Computed values

[WC] B1 titanium carbide: V/N = 10.0 Å³ per atom [expt.: volume = 10.13 Å³/atom (diffraction)]
[rSCAN] V6PdSb (space group Pm-3): electronic density of states near the Fermi level (within about 0.2 eV) = 1.090 states/eV per atom, spin polarization P close to the Fermi level = 2.10 %, maximum local spin moment = 0.383 Bohr magnetons
[DFT-r2SCAN] IrCu3 (space group I4/mmm): electronic density of states near the Fermi level (within about 0.2 eV) = 0.719 states/eV per atom, Fermi velocity averaged over the Fermi surface = 2.530 10⁵ m/s, polarization-averaged intraband plasma energy = 3.233 eV, Drude ħω_p (ab-plane component) = 3.552 eV, Drude ħω_p (c-axis component) = 2.474 eV, product of resistivity and electron mean free path, averaged over directions = 14.40 10⁻¹⁶ Ω m²
[HISS] Y2IrNiB2N2 (space group P-4m2): electronic density of states near the Fermi level (within about 0.2 eV) = 0.273 states/eV per atom
[PET-OMAD-S (machine-learned potential)] ScMoN3 (space group Cmcm): formation enthalpy = -0.95 eV atom⁻¹
[DFT (LDA)] Cs2NaInBr2Cl4 (space group I4/mmm): hole effective mass (harmonic mean over directions) = 1.166 m₀
[r2SCAN+SOC] ordered MgS0.25Te0.75 (space group R3m): m_e* = 0.26 m₀
[DFT-PBEsol] W2C (ditungsten carbide) (space group I4/mcm): V/N = 11.8 Å³ per atom
[DFT-PBEsol] RuPd5GeSi2 (space group Amm2): V/N = 14.2 Å³ per atom
[vdW-DF-cx] SrPt5 (space group P6/mmm): electronic density of states near the Fermi level (within about 0.2 eV) = 0.608 states/eV per atom
[DFT-PBEsol] GaAl4N2As3 (space group I-4m2) (remark: without LO-TO splitting): maximum zone-center phonon frequency (no LO-TO splitting) = 531 cm^-1
[PET-OMAD-S (machine-learned potential)] Zr3Pt2PdZn3 (space group P-62m): C44 = 74.66 GPa, Poisson's ratio ν_H in the Hill approximation = 0.328, polycrystalline P-wave velocity = 4.547 km s⁻¹, polycrystalline transverse sound velocity = 2.299 km s⁻¹, Debye temperature from elastic constants = 299.0 K